First-principles data

According to WC, TiGe<sub>2</sub> (I4/mmm) (with the lattice vectors of WGe<sub>2</sub>) has a density of states within about 0.2 eV of the Fermi energy of 0.868 states/eV per atom and an average Fermi velocity of 4.366 10⁵ m/s.

According to DFT-LDA, Ti4B2SnPb (P2/m) has a density of states within about 0.2 eV of the Fermi energy of 0.341 states/eV per atom.

According to r²SCAN-L, FeB (Cmcm) has a density of states within about 0.2 eV of the Fermi energy of 0.729 states/eV per atom, an average Fermi velocity of 2.914 10⁵ m/s, a spin polarization P close to the Fermi level of -43.46 % and a largest local spin magnetic moment μ<sub>spin</sub> of 1.463 μ_B. In the lab, FeB (Pnma) shows an ordered moment of 1.1 μB (for Fe, 4 K, magnetisation).

According to r2SCAN meta-GGA, PtNi<sub>2</sub>Pb<sub>4</sub> (R-3m) (with the lattice vectors of PtNi<sub>2</sub>Sn<sub>4</sub>) has a density of states within about 0.2 eV of the Fermi energy of 0.382 states/eV per atom.

At the MS1 level, Sc<sub>6</sub>O (P-31m) ((0001)-plane biaxial strain: -3.6%, cell clamped out of plane) shows a density of states within about 0.2 eV of the Fermi energy of 1.407 states/eV per atom, a strain energy of 35.01 meV/atom and an average of the two in-plane principal stresses (tension taken as positive) of -7.206 GPa.

According to DFT (PBEsol), SrTl<sub>2</sub>As<sub>2</sub> (R-3m) has a density of states within about 0.2 eV of the Fermi energy of 0.075 states/eV per atom.

At the HSE06 hybrid DFT level, BaRu<sub>2</sub>SiP (I4mm) (-3% uniaxial deformation along [001]) shows a density of states within about 0.2 eV of the Fermi energy of 0.302 states/eV per atom, a strain energy of 4.067 meV/atom and a σ (uniaxial, tension positive) of -2.219 GPa.

According to AM05, PdAuSn (F-43m) has a density of states within about 0.2 eV of the Fermi energy of 0.468 states/eV per atom and an average Fermi velocity of 9.403 10⁵ m/s.

According to HSE06 hybrid DFT, Ca<sub>2</sub>MgPt<sub>4</sub>Ge<sub>3</sub> (P-4m2) ((110)-plane biaxial strain: -2%) has a density of states within about 0.2 eV of the Fermi energy of 0.383 states/eV per atom.

According to DFT (PBEsol), Ti<sub>3</sub>TaCo<sub>4</sub> (P4/mmm) has a density of states within about 0.2 eV of the Fermi energy of 1.113 states/eV per atom.

According to DFT (PBEsol), Ta<sub>5</sub>Ni (P4/mmm) has a density of states within about 0.2 eV of the Fermi energy of 1.149 states/eV per atom.

At the r2SCAN meta-GGA level, Cu<sub>3</sub>InSe<sub>6</sub> (Cmmm) shows a density of states within about 0.2 eV of the Fermi energy of 0.703 states/eV per atom.

According to PBEsol+SOC, Ce2CN2O2 (P-3m1) (on the lattice of Yb2CN2O2) has a density of states within about 0.2 eV of the Fermi energy of 1.442 states/eV per atom, a largest local spin magnetic moment μ<sub>spin</sub> of 0.783 μ_B and a magnitude of the largest atomic orbital magnetic moment of 0.600 μ_B.

According to DFT-LDA, WSb<sub>2</sub> (I4/mcm) has a density of states within about 0.2 eV of the Fermi energy of 0.693 states/eV per atom.

According to r2SCAN meta-GGA, WNi<sub>4</sub>Al<sub>3</sub> (I4/mmm) (+2% strain along the [001] axis, no transverse cell relaxation) has a density of states within about 0.2 eV of the Fermi energy of 0.525 states/eV per atom, a strain energy of 3.948 meV/atom and a σ (uniaxial, tension positive) of 4.934 GPa.

At the TASK level, WTaS<sub>4</sub> (P-6m2) shows a density of states within about 0.2 eV of the Fermi energy of 0.368 states/eV per atom.

At the r2SCAN meta-GGA level, SrBaHfVO<sub>6</sub> (F-43m) shows a density of states within about 0.2 eV of the Fermi energy of 0.354 states/eV per atom, a spin polarization P close to the Fermi level of 100 % and a largest local spin magnetic moment μ<sub>spin</sub> of 1.001 μ_B.

According to N12, VMnIrRh (Pmmm) (remark: doubtful) has a density of states within about 0.2 eV of the Fermi energy of 0.877 states/eV per atom, an average Fermi velocity of 4.095 10⁵ m/s, a spin polarization P close to the Fermi level of -28.80 % and a largest local spin magnetic moment μ<sub>spin</sub> of 1.993 μ_B.

At the DFT (PBEsol) level, Mn<sub>3</sub>Cr<sub>3</sub>Ge<sub>2</sub> (R32) shows a density of states within about 0.2 eV of the Fermi energy of 1.060 states/eV per atom.

At the r²SCAN+D4 level, Sb3Te4 (R-3m) shows a density of states within about 0.2 eV of the Fermi energy of 0.491 states/eV per atom.

According to r2SCAN meta-GGA, Ce<sub>2</sub>Rh<sub>3</sub>Al (R-3m) (with the lattice vectors of La<sub>2</sub>Rh<sub>3</sub>Al) has a density of states within about 0.2 eV of the Fermi energy of 1.212 states/eV per atom, a spin polarization P close to the Fermi level of 60.54 % and a largest local spin magnetic moment μ<sub>spin</sub> of 0.749 μ_B.

According to DFT (PBEsol), Zn<sub>2</sub>SnGeAsSb<sub>3</sub> (P1) (P = 1.5 GPa) has a density of states within about 0.2 eV of the Fermi energy of 0.026 states/eV per atom.

At the rMGGAC level, Hf<sub>2</sub>VS<sub>6</sub> (R-3) (P = 1 GPa) (remark: doubtful) shows a density of states within about 0.2 eV of the Fermi energy of 0.370 states/eV per atom.

At the TM level, Ti<sub>2</sub>Nb<sub>3</sub>Ru<sub>5</sub> (P4/mmm) ([001]–[110] shear strain: +4.5%) shows a density of states within about 0.2 eV of the Fermi energy of 0.903 states/eV per atom.